[r2SCAN meta-GGA] Cu7Se4 (R-3m): elastic shear modulus = 6 GPa, tensile modulus = 17 GPa
[DFT (PBEsol)] orthorhombic lithium magnesium palladium fluoride (LiMg4PdF12) (P21212): elastic shear modulus = 37 GPa, tensile modulus = 95 GPa
[r2SCAN meta-GGA] orthorhombic LaLuTeO6 (P212121): elastic shear modulus = 53 GPa, tensile modulus = 142 GPa
[r2SCAN meta-GGA] orthorhombic CaLaIrSn intermetallic (Pnma): elastic shear modulus = 23 GPa, tensile modulus = 57 GPa
[r2SCAN meta-GGA] MgTa4C5 (I4/m): elastic shear modulus = 221 GPa, tensile modulus = 531 GPa
[r2SCAN+rVV10] rhombohedral potassium scandium sulfide (KSc3S4) (R-3m): elastic shear modulus = 43 GPa, tensile modulus = 109 GPa
[r2SCAN meta-GGA] Zr4TaMoC2N2 (Pmma): elastic shear modulus = 153 GPa, tensile modulus = 377 GPa
[r2SCAN meta-GGA] HgMo2Se4 (P-3m1): elastic shear modulus = 19 GPa, tensile modulus = 49 GPa
[r2SCAN meta-GGA] tetragonal lithium silver fluoride (LiAg4F5) (I4): elastic shear modulus = 16 GPa, tensile modulus = 43 GPa
[r2SCAN meta-GGA] triclinic Ca4Sc7HfZr4AsS23 (P1): elastic shear modulus = 32 GPa, tensile modulus = 79 GPa
[r2SCAN+rVV10] monoclinic beryllium antimonide (BeSb2) (C2/c): elastic shear modulus = 38 GPa, tensile modulus = 92 GPa
[r2SCAN meta-GGA] monoclinic CsRb5BaBi4Zr4O18 (P2/m): elastic shear modulus = 33 GPa, tensile modulus = 83 GPa
[r2SCAN+rVV10] monoclinic RbGe4Nb16Te16 (C2/m): elastic shear modulus = 16 GPa, tensile modulus = 40 GPa
[r2SCAN meta-GGA] α-AlF3 (R-3c): elastic shear modulus = 69.6 GPa, tensile modulus = 140 GPa
[r2SCAN meta-GGA] cubic WCo6Ga intermetallic (Fm-3m): elastic shear modulus = 83 GPa, tensile modulus = 219 GPa
[r2SCAN meta-GGA] A-site-ordered perovskite calcium copper titanium oxide: elastic shear modulus = 123 GPa, tensile modulus = 312 GPa; vs expt.: Young's modulus 256 GPa (powder, instrumented indentation)
[r2SCAN meta-GGA] hexagonal bismuth niobium sulfide (Bi2Nb3S6) (P63/mcm): elastic shear modulus = 27 GPa, tensile modulus = 72 GPa
[DFT (PBEsol)] orthorhombic CaNiIr intermetallic (Imma): elastic shear modulus = 65 GPa, tensile modulus = 169 GPa
[r2SCAN meta-GGA] Th2CoSi3 (P6/mmm): elastic shear modulus = 87 GPa, tensile modulus = 212 GPa
[r2SCAN meta-GGA] triclinic Au4Ge3P5 (P1): elastic shear modulus = 44 GPa, tensile modulus = 114 GPa
[r2SCAN meta-GGA] rhombohedral LaBi7Sc7SbO24 (R3): elastic shear modulus = 40 GPa, tensile modulus = 105 GPa
[r2SCAN+rVV10] orthorhombic potassium scandium sulfide (KSc3S5) (Pnma): elastic shear modulus = 27 GPa, tensile modulus = 67 GPa
[r2SCAN meta-GGA] Rb2CaF4 (I4/mmm): elastic shear modulus = 19 GPa, tensile modulus = 50 GPa
[r2SCAN meta-GGA] NiPd3AlGe3 (Pm): elastic shear modulus = 58 GPa, tensile modulus = 153 GPa